First-principles data

formula, space group, system, theory, remark, result, measured
D022 titanium trialuminide, -, (001)-plane biaxial strain: +3%, EAM (force field), doubtful: it relaxed to a cell whose proportions differ from the given one's by over 8%, cell volume per atom 17.0 Å³/atom, -
RuCo, P3m1, +2% biaxial strain in the (0001) plane, DFT (PBEsol), -, D(E) averaged from about 0.2 eV below to about 0.2 eV above EF 1.093 states/eV per atom; spin polarization P close to the Fermi level -3.35 %; maximum atom-resolved spin moment 1.444 μB; strain energy 16.31 meV atom⁻¹; mean biaxial stress (tension positive) 10.47 GPa, -
ordered Zr0.2Ti0.8N, Immm, under 1.5 GPa, GFN1-xTB (tight binding), -, cell volume per atom 9.3 Å³/atom, -
Li2FeTe2, P-4m2, (001)-plane biaxial strain: +1%, DFT (PBE), not the ground state; doubtful, D(E) averaged from about 0.2 eV below to about 0.2 eV above EF 0.829 states/eV per atom, -
marcasite-type iron diselenide, -, -1.5% uniaxial deformation along [001], DFT (PBE), doubtful, cell volume per atom 16.6 Å³/atom, "unstrained FeSe2 (Pnnm): volume = 16.48 Å³/atom (50 K, diffraction)"
InCrBr3, P21/c, -0.5% biaxial strain in the (001) plane, rev-vdW-DF2, -, maximum atom-resolved spin moment 3.642 μB; strain energy 0.136 meV atom⁻¹; mean biaxial stress (tension positive) -0.120 GPa, -
InGa2BN4, P3m1, -, PET-MAD-S 1.6 (machine-learned potential), -, cell volume per atom 11.0 Å³/atom, -
cubic potassium hexabromostannate, -, -, DFT (PBEsol), -, cell volume per atom 32.4 Å³/atom, -
B3PSb2, P3m1, -, HSE06+D3(BJ), -, calculated direct band gap 1.661 eV, -
TaWMo2, P2/m, (001)-plane biaxial strain: -1%, DFT (PBE), -, D(E) averaged from about 0.2 eV below to about 0.2 eV above EF 0.419 states/eV per atom; average Fermi velocity 7.364 10⁵ m/s; strain energy 4.604 meV atom⁻¹; mean biaxial stress (tension positive) -4.402 GPa, -
HfZrTi2S8, Pm, -, DFT (PBEsol), doubtful, harmonic average of the effective mass of holes over crystal directions 0.445 m0, -
ReMoWS9, P3m1, -, DFT-LDA, doubtful, D(E) averaged from about 0.4 eV below to about 0.4 eV above EF 0.588 states/eV per atom, -
Ta3WN4, Imm2, -1% biaxial strain in the (010) plane, r2SCAN meta-GGA, -, unit cell dimension a 2.901 Å; b lattice parameter 11.57 Å; lattice constant c 5.007 Å; ρ 15.47 g/cc; average nearest-neighbor distance 2.203 Å; min. Ta–1NN distance 2.198 Å, -
WMoIrAg, Pmm2, -, DFT-LDA, -, D(E) averaged from about 0.2 eV below to about 0.2 eV above EF 0.671 states/eV per atom; average Fermi velocity 4.027 10⁵ m/s, -
CPH6F, -, sheet, DFT (PBE), -, calculated direct band gap 4.447 eV, -
Co3Ni4Cu, P4mm, +2% uniaxial deformation along [100], DFT (PBE), -, calculated band-gap energy 0.00 eV, -
RbCoF4, Amm2, -, PBE+U, -, net magnetization 0.22 μ_B/atom, -
ordered Hf0.5Zr0.5S2, C2/m, "C2/m configuration, 67% heteroatomic pairs", rev-vdW-DF2, doubtful: it relaxed to a cell whose proportions differ from the given one's by over 8%, cell volume per atom 22.2 Å³/atom, -
ordered Mg0.75Zn0.25O, Imm2, -1% uniaxial deformation along [100], DFT (PBE), without LO-TO splitting, highest optical phonon frequency at Γ 545 1/cm, -
α-tungsten trioxide, P4/nmm, -, MACE-MPA-0 (machine-learned potential), -, θD from elastic constants 512.8 K, "WO3 (phase not stated): Debye temperature = 380 K (1 to 55 K, calorimetric, heat capacity)"
In3P2As, P3m1, -, GW (G0W0 from PBE), -, calculated direct band gap 0.660 eV, -
Pb2SnS3, P-3m1, at 2 GPa, DFT (PBE), -, calculated band-gap energy 0.00 eV, -
m-hafnium oxide, -, -, DFT (PBEsol), doubtful: it includes the strain energy of another functional's geometry, relative energy (fluorite-type polymorph taken as zero) -70.57 meV atom⁻¹, -
In2AlGaO6, R3, +1.2% biaxial strain in the (0001) plane, PET-OMAD-S+D3(BJ) (machine-learned potential), -, cell volume per atom 10.9 Å³/atom, -
Mg2ZnHgSTe3, Pmm2, (001)-plane biaxial strain: +1%, HSE06@PBE, -, calculated band-gap energy 1.36 eV, -
GeSc2SeTe3, Imm2, -, PET-OMat-S (machine-learned potential), without LO-TO splitting, highest optical phonon frequency at Γ 226 1/cm, -
SrGaGeH, P3m1, -, PET-OMat-S+D3(BJ) (machine-learned potential), -, C44 45.07 GPa; Poisson's ratio from the Hill-averaged bulk and shear moduli 0.178; vL (polycrystal) 4.633 km s⁻¹; S-wave velocity of the polycrystalline material 2.900 km s⁻¹; θD from elastic constants 358.4 K, -
antifluorite Mg2Sn, Fm-3m, -, optB88-vdW, -, cell volume per atom 26.3 Å³/atom, volume = 25.73 Å³/atom (diffraction)
PrBiTe2Cl2, P4mm, +1% uniaxial strain along [110], PBE+D3(BJ), -, net magnetization 0.33 μ_B/atom, -
fluorite-type CoSi2, Fm-3m, -, DFT-LDA, -, lowest optical phonon frequency at Γ (imaginary shown as negative) 344.6 1/cm, -
rutile vanadium dioxide, P42/mnm, -, DFT (PBEsol), -, D(E) averaged from about 0.2 eV below to about 0.2 eV above EF 0.503 states/eV per atom; spin polarization P close to the Fermi level 82.17 %; Hill shear modulus 119.5 GPa; modulus of elasticity (Hill average) 308.8 GPa; C11 328.3 GPa; C12 242.8 GPa, -
W2MoSi6, C222, -, DFT (PBEsol), -, unit cell dimension a 4.576 Å; b lattice parameter 7.934 Å; lattice constant c 6.593 Å; ρ 8.771 g/cc; average nearest-neighbor distance 2.556 Å; min. W–1NN distance 2.571 Å, -